titanium chloride TiCl4 (space group P21/c, no. 14)
functional: HSE06+D3
calculated bandgap energy: 4.72 eV

cubic AlAs, geometry optimized with r2SCAN
functional: DD-RSH-CAM with spin-orbit coupling
calculated bandgap energy: 2.15 eV
observed: band gap 2.16 eV (approximate)

alpha-BeSO4
functional: DFT-PBE
calculated bandgap energy: 6.90 eV

3R-CuGaO2
functional: HSE06+D3
calculated bandgap energy: 2.56 eV
observed: band gap 2.55 eV (powder, optical absorption)

LaSbS2Br2 (space group P21/c, no. 14), at the r2SCAN+rVV10 geometry
functional: CAM-B3LYP
calculated bandgap energy: 5.73 eV

iridium selenide IrSe2 (space group Pnma, no. 62), geometry optimized with r2SCAN
functional: LC-ωPBE
calculated bandgap energy: 5.05 eV
observed: optical gap 1.0 eV (orthorhombic, polycrystal, p-type, approximate value)

Pr3Ga3Ge2O10S3 (space group P-62c, no. 190), geometry optimized with r2SCAN
functional: G0W0@HSE06
remark: 4f levels left out
calculated bandgap energy: 5.64 eV

indium fluoride InF3 (space group R-3c, no. 167), geometry optimized with r2SCAN
functional: PBE0
calculated bandgap energy: 7.21 eV
observed: band gap 8.2 eV

B1 CaTe, at the r2SCAN+rVV10 geometry
functional: evGW0
calculated bandgap energy: 3.45 eV
observed: optical gap 4.1 eV

perovskite KCoF3
functional: B3LYP
calculated bandgap energy: 4.83 eV

Na3WO4Cl (space group P4/nmm, no. 129)
functional: r2SCANh
calculated bandgap energy: 6.16 eV

pyrite-type MnSe2, geometry optimized with r2SCAN
functional: CAM-B3LYP
calculated bandgap energy: 4.42 eV